Bi2TeSe2 [Cm] was studied in HSE06+D3(BJ), where its computed band gap equals 0.6 eV. Measurements on Bi2TeSe2 (alloy, R-3m) find a band gap of 0.25 eV (ARPES at 10-80 K).
Within HSE06, monoclinic ZrV6Fe2 [C2/m, no. 12] is found to have a computed band gap of 0.0 eV.
Ti4SnC2Se [P-6m2] was studied in r2SCAN, where its computed band gap equals 0.0 eV.
tetragonal LaYAgAl [P4mm, no. 99] was studied in PBEsol, where its computed band gap equals 0.0 eV.
the cubic YScZnIn (110) surface [F-43m, no. 216] (5.0 Å thick) was studied in HSE06, where its computed band gap equals 0.0 eV.
A sheet of B7N4P3 [Cm] (1 layer) was studied in HSE06+D3, where its computed band gap equals 2.1 eV.
the tetragonal Rb2CuAuCl6 (100) surface [I4/mmm, no. 139] (7.0 Å thick) was studied in PBEsol, where its computed band gap equals 1.1 eV.
orthorhombic Mg2La4HgSn [Pmmm, no. 47] was studied in HISS, where its computed band gap equals 0.0 eV.
Within HSE12s, the orthorhombic Co4Ni (010) surface [Immm, no. 71] (3.5 Å thick) is found to have a computed band gap of 0.0 eV.
trigonal BaIrSbO6 [P312, no. 149] was studied in PBEsol, where its computed band gap equals 0.0 eV.
Within PBEsol, the tetragonal Co3Ga (100) surface [I4/mmm, no. 139] (5.4 Å thick) is found to have a computed band gap of 0.0 eV.
Ba4ZrTa3O12 [R-3m] was studied in HSE06, where its computed band gap equals 0.0 eV.
Within HSE12s, tetragonal Au8Sn [I4/mmm, no. 139] is found to have a computed band gap of 0.0 eV.
the hexagonal BaSi2 (10-11) surface [P6/mmm, no. 191] (14.5 Å thick) was studied in LDA, where its computed band gap equals 0.0 eV. As measured, bulk BaSi2 (phase not stated) has a band gap of 1.3 eV (indirect, approximate).
monoclinic Sc4Si2TeSe [P2/m, no. 10] was studied in M06-SX, where its computed band gap equals 0.0 eV.
A slab cut parallel to the (100) plane of La2Pd2Sn (≈12-Å-thick layer with the outermost La substituted by Lu, indices in the ordered crystal's lattice basis) was studied in PBEsol, where its computed band gap equals 0.0 eV.
the tetragonal AuAgIn (001) surface [P4/nmm, no. 129] (8.7 Å thick) was studied in HSE06, where its computed band gap equals 0.0 eV.
W3Sn [Pm-3n] was studied in HSEsol, where its computed band gap equals 0.0 eV.
Within HSE06, a slab cut parallel to the (100) plane of CuAl8 (approximately 8 Å thick, {110} in cubic notation, with gallium replacing the outermost aluminum) is found to have a computed band gap of 0.0 eV.
VRh4Pt4 [I4/mmm] was studied in HSE06, where its computed band gap equals 0.0 eV.
Within r2SCAN, L12 Fe3Ge is found to have a computed band gap of 0.0 eV.
the trigonal In2Al2AsSb3 (11-20) surface [P3m1, no. 156] (11.0 Å thick) was studied in LDA, where its computed band gap equals 0.8 eV.
hexagonal La3Rh2Ga3 [P-62m, no. 189] was studied in HSE06, where its computed band gap equals 0.0 eV.
Within PBEsol, monoclinic Ca2MgCoRh [C2/c, no. 15] is found to have a computed band gap of 0.0 eV.